Task: estimate the DFT (r2SCAN) result for cubic LuNi [Pm-3m].
Answer: enthalpy of formation -0.42 eV/atom
When LuNi (Pnma) is measured, the formation enthalpy is -95 kJ/mol, or -0.49 eV per atom (give or take 0.023, by high-temperature direct synthesis calorimetry).

Q: What does DFT (r2SCAN) give for a (001) slab of tetragonal Zn2SnS4 [I-4]?
A: The surface energy γ is 0.56 J/m².

Task: estimate the DFT (r2SCAN) result for triclinic InWMoO4 [P1].
Answer: theoretical band gap 0.00 eV

Task: estimate the DD-RSH-CAM result for orthorhombic Rb2LiAlAs2 [Ibam].
Answer: theoretical fundamental gap at the DD-RSH-CAM level 2.93 eV

Q: What does DFT (r2SCAN) give for tetragonal Ti25Mo5N29 [P4/m]?
A: The cell volume per atom is 9.7 Å³ per atom.

Task: estimate the hybrid DFT (HSE06) result for monoclinic SmAgTe2 [P2_1/c] (remark: 4f levels left out).
Answer: theoretical min. direct gap 1.34 eV and theoretical Eg^SOC 1.12 eV

Q: What does hybrid DFT (HSE06) give for La7YO12 [C2/c]?
A: The enthalpy of formation is -3.54 eV/atom.

Q: What does DFT (r2SCAN) give for a (11-23) slab of rhombohedral Ti4Mo3Co [R-3m]?
A: The surface energy γ is 2.50 J/m².

Q: What does HSE06, as a correction to r2SCAN+rVV10 give for a (11-20) slab of rhombohedral NaNbO3 [R3c] (against: InP) (remark: a learned potential puts a cut that couldn't be used 0.18 J/m² lower)?
A: The IP (HSE06) is 7.87 eV and the HSE06 electron affinity is 3.55 eV.

Q: What does DFT (r2SCAN) give for trigonal Ba3MgSi2O8 [P-3]?
A: The cell volume per atom is 14.2 Å³ per atom.

Q: What does r2SCAN+rVV10 give for monoclinic NaBiS2 [C2/c]?
A: The magnetic moment per atom is 0.00 μB/atom.

Task: estimate the DFT (PBEsol) result for FeB [Pnma].
Answer: highest magnetic moment on any atom 1.13 Bohr magnetons, saturation magnetic polarisation Js 0.84 T, abs(P(EF)) 79 % and magnetic energy difference ΔE = E_other − EFM (lowest-energy other order) 30 meV per magnetic atom
When it is measured, the ordered moment is 1.1 μB (for Fe, 4 K, magnetisation) and the saturation moment per atom is 0.56 μB (extrapolated to 0 K).

Task: estimate the DFT (r2SCAN) result for Ti11Mo10Al59 [C2/m].
Answer: magnetic moment per atom 0.00 μB/atom

Task: estimate the r2SCAN+U result for orthorhombic YCuO2 [Pnma] (non-spin-polarized).
Answer: density 5.31 g cm⁻³

Task: estimate the r2SCANh result for rhombohedral HgHfO3 [R-3c].
Answer: theoretical band gap 2.66 eV

Q: What does DFT (r2SCAN) give for cubic SnGe7 [P-43m]?
A: The density is 5.35 g cm⁻³, the decomposition energy (negative if stable) is 35 meV/atom, the cohesive energy per atom is 3.77 eV/atom and the total DOS at the Fermi energy is 0.01 per eV per atom.